Simulation summary

Cd₂GeSiP₄ (I-4, tetragonal) by HSE06 → V/N 22 Å³ per atom
Mg₂ZrIn₃ (Cmmm, orthorhombic) by r2SCAN → V/N 22 Å³ per atom
o-lutetium manganite by r2SCAN+U → V/N 11 Å³ per atom [expt.: LuMnO3 (P63cm): volume = 11.96 Å³/atom (293 K, diffraction)]
Na2ZrSiO5 (P21/c) by r2SCAN → V/N 13 Å³ per atom [expt.: volume = 12.52 Å³/atom (diffraction)]
HfPt4 (P4/mmm) by r2SCAN → V/N 16 Å³ per atom
lutetium tritelluride (LuTe₃) (Cmcm, orthorhombic) by optB86b-vdW → V/N 29 Å³ per atom
LiGaGe2Se6 (Cc) by r2SCAN → V/N 27 Å³ per atom
Al₃Si (Pm-3m, cubic) by r2SCAN → V/N 15 Å³ per atom
TbIrIn (P-62m, hexagonal) by r2SCAN+rVV10 → V/N 21 Å³ per atom
Ca7TiRu16O48 (P31m) by r2SCAN → V/N 12 Å³ per atom
Pd₂S₃ (Pmmn, orthorhombic) by r2SCAN → V/N 22 Å³ per atom
Zr₆O (P-31c, trigonal) by r2SCAN → V/N 20 Å³ per atom
WMo2O8 (P-3m1) by r2SCAN+rVV10 → V/N 15 Å³ per atom
SbAsTe₃ (R3m, rhombohedral) by rev-vdW-DF2 → V/N 30 Å³ per atom
V16AsSe15 (Cm) by r2SCAN → V/N 18 Å³ per atom
Li₂PdSb (Fm-3m, cubic) by r2SCAN+rVV10 → V/N 15 Å³ per atom
Nb₂Se₃ (P2₁/m, monoclinic) by r2SCAN+rVV10 → V/N 20 Å³ per atom [expt.: volume = 20.02 Å³/atom (diffraction)]
PbHf₂O₅ (Cmmm, orthorhombic) by r2SCAN → V/N 14 Å³ per atom
TmCu₄Be (R3m, rhombohedral) by r2SCAN → V/N 13 Å³ per atom
FeAl₆Ge₂ (P-62m, hexagonal) by r2SCAN → V/N 16 Å³ per atom
orthorhombic CaMoO₃ by r2SCAN+U+rVV10 → V/N 12 Å³ per atom [expt.: volume = 11.84 Å³/atom (diffraction)]
Li₅AlSi₂O₈ (C2, monoclinic) by r2SCAN+rVV10 → V/N 10 Å³ per atom
PrMoN₂ (Pnma, orthorhombic) by r2SCAN → V/N 13 Å³ per atom
ordered CeSe₀.₅S₀.₅ (P4/mmm, tetragonal) by r2SCAN+rVV10 → V/N 26 Å³ per atom
SrY₂F₈ (C2/m, monoclinic) by r2SCAN → V/N 13 Å³ per atom
Ni₂V₄O₉ (P-1, triclinic) by r2SCAN+U → V/N 10 Å³ per atom
Cu₁₆Cd₇PdO₃₂ (I-4, tetragonal) by r2SCANh → V/N 10 Å³ per atom
Ca2ZnO3 (C2/c) by r2SCAN → V/N 13 Å³ per atom
Nb2VSe4 (C2/m) by r2SCAN+rVV10 → V/N 20 Å³ per atom
YCoIn₅ (P4/mmm, tetragonal) by r2SCAN → V/N 22 Å³ per atom
BaAl₄ (I4/mmm, tetragonal) by PBEsol → V/N 23 Å³ per atom
ilmenite-type ZnMnO₃ by r2SCAN+U+rVV10 → V/N 10 Å³ per atom